HSE06@PBE gives tin carbide (P63mc) (pressurized to 8 GPa) a computed Eg of 2.1 eV. GW (G0W0 from PBE) predicts that Sn2CO2 (I-4m2) (pressurized to 6 GPa) has a computed Eg of 1.0 eV. In experiments on unstrained BN (hexagonal, P63/mmc), the band gap is 6.4 eV (approximate). HSE06@PBE gives h-boron nitride (P63/mmc) ((0001) biaxial strain, ε = -1%) a computed Eg of 4.9 eV. r2SCAN+rVV10 gives PtPd2Ni3Si3 (Pm) (+2% biaxial strain in the (001) plane) a computed Eg of 0.0 eV. Measurements on unstrained ZnGeN2 (Pna21) find a band gap of 3.4 eV (direct). HSE06@PBE predicts that β-NaFeO2-type zinc germanium nitride ((010) biaxial strain, ε = +2.4%) has a computed Eg of 2.6 eV. vdW-DF-C09 gives AlBN2 (Amm2) (remark: doubtful: it relaxed to a cell whose proportions differ from the given one's by over 8%) a computed Eg of 2.1 eV. HSE06@PBE gives GaAl5Sb6 (Cm) a computed Eg of 1.4 eV. DFT-HSE06 predicts that Mo2WO9 (P-3m1) has a computed Eg of 1.1 eV. PBE0 gives Al2NP (P-6m2) a computed Eg of 2.0 eV. DFT-PBE gives ordered Cd0.5Zn0.5Te (P3m1) a computed Eg of 0.9 eV. Experimentally, Si0.5Ge0.5 (alloy, amorphous) has an optical gap of 1.43 eV (film, hydrogenated a-Si,Ge:H, about 50 at.% Ge, magnetron sputtered, Tauc plot). HSE06@PBE gives wurtzite SiGe (P63mc) a computed Eg of 1.0 eV. r2SCAN+rVV10 gives Zr2TiTaSi4 (Pmm2) a computed Eg of 0.0 eV. r2SCAN+D4+SOC gives HLuO2 (Pmn21) a computed Eg of 4.8 eV. DFT-PBEsol gives Pd3GaBiS2 (R-3m) ((10-10) biaxial strain, ε = -1.5%) a computed Eg of 0.0 eV. r2SCAN+SOC gives Zn6GaSb (P-6m2) a computed Eg of 0.0 eV. In experiments on SnO (P4/nmm), the band gap is 0.7 eV. GLLB-SC gives SnO (Cmc21) a computed Eg of 2.6 eV. Measurements on GaN (F-43m) find a band gap of 3.23 eV (zincblende, direct, modulated photoreflectance). B3LYP gives zinc-blende gallium(III) nitride (F-43m) a computed Eg of 3.3 eV. DFT-PBEsol gives HfZrTiN3 (P3m1) (+2.4% axial strain in the [11-20] direction) a computed Eg of 0.0 eV. GW (G0W0 from PBE) gives ordered Ga0.75In0.25P (P3m1) a computed Eg of 1.7 eV. When GeO2 (P42/mnm) is measured, the band gap is 4.68 eV (rutile, 10 K, optical absorption). GW (G0W0 from PBE) gives rutile GeO2 (P42/mnm) a computed Eg of 3.3 eV. DFT-PBEsol gives ordered W0.5Mo0.5 (Cmmm) ((100) biaxial strain, ε = -1%) a computed Eg of 0.0 eV. Measurements on InSe (phase not stated) find a band gap of 1.3 eV (300 K). DFT-PBE gives InSe (I4/mcm) (remark: doubtful: so small a gap may close between the k-points) a computed Eg of 0.1 eV. DFT-PBE gives ordered AlP0.25As0.75 (Amm2) a computed Eg of 1.3 eV. When BP (F-43m) is measured, the band gap is 2.0 eV (298 K). HSE06@PBE predicts that zinc-blende boron phosphide (F-43m) has a computed Eg of 2.0 eV. mBJ predicts that ordered AlP0.5As0.5 (P3m1) (-2.4% axial strain in the [0001] direction) has a computed Eg of 2.3 eV. DFT-PBEsol predicts that caesium hexafluorotitanate (P-3m1) (-2.4% axial strain in the [1-100] direction) has a computed Eg of 5.0 eV. Experiment gives unstrained AlP (F-43m) a band gap of 2.45 eV (300 K, indirect absorption edge). DFT-HSE06 gives aluminium phosphide (P63mc) (using the AlAs cell parameters) a computed Eg of 2.8 eV. WC gives SnMoS4 (Imma) a computed Eg of 0.0 eV. vdW-DF2 predicts that ordered Sc0.6In0.4N (I4/mmm) has a computed Eg of 0.5 eV. In the lab, unstrained GaInO3 (β-Ga2O3 type, C2/m) shows a band gap of 3.3 eV (approximate). DFT-PBEsol gives GaInO3 (R32) (-0.75% axial strain in the [0001] direction) a computed Eg of 1.6 eV. In experiments on unstrained AlSb (F-43m), the band gap is 1.63 eV (300 K). B3LYP predicts that wurtzite AlSb (P63mc) (+4.5% shear strain between [1-100] and [0001]) has a computed Eg of 2.1 eV. DFT-HSE06 gives LiBiTeO6 (Imma) ((001) biaxial strain, ε = +1.5%) a computed Eg of 1.4 eV.